[DFT (r2SCAN)] CuP2 (P21/c, monoclinic), neutral P antisite on the Cu site, 24-atom cell, P-rich growth conditions: formation energy E_f = 2.4 eV
[DFT-PBE] alpha-quartz GeO2 (P3221, trigonal): volume = 14 Å3/atom; vs observed: volume 13.53 Å³/atom (diffraction)